Computed values

A neutral Ga vacancy (site 2 of 2) in rhombohedral InGa$_6$As$_7$ (indium gallium arsenide) (R3) (28 atoms per supercell, pure elements as reference) was studied in DFT (PBEsol) (remark: doubtful), where its formation energy equals 3.26 eV. The (11-20) surface of CoNiCuAl2 (P3m1) (3.9 Å film) was studied in DFT (PBEsol), where its density of states within about 0.2 eV of the Fermi level equals 0.740 states/eV per atom. Within EAM (force field), orthorhombic intermetallic CoPt$_5$Ni$_6$ (Immm) (remark: without LO-TO splitting) is found to have a highest zone-center phonon frequency of 260 cm⁻¹. Within HSE06+D3(BJ), a Se-for-I substitution in monoclinic PoSbI (C2/m) (on 1 of 12 sublattice sites) (remark: doubtful: it includes the strain energy of another functional's geometry) is found to have a substitution energy of 1.44 eV. Within HSE06 hybrid DFT, Sb substituting for Se in SnZnSeTe (Cm) (1 in 9) is found to have a calculated widest gap near the Fermi level of 0.280 eV and a calculated gap between filled and empty levels of 0.000 eV. Be4HfZr (C2/m) was studied in r2SCAN meta-GGA, where its calculated band gap equals 0.00 eV. Within r2SCAN+D3(BJ), ZrTiAg8 (C2/m) is found to have a formation energy of 0.02 eV per atom. Experiment gives InPO4 (Cmcm) a volume of 11.75 Å³/atom (diffraction). tetragonal InPO$_4$ (I$\bar{4}$) was studied in MACE-MPA-0 (machine-learned potential), where its volume equals 18.6 Å³ per atom.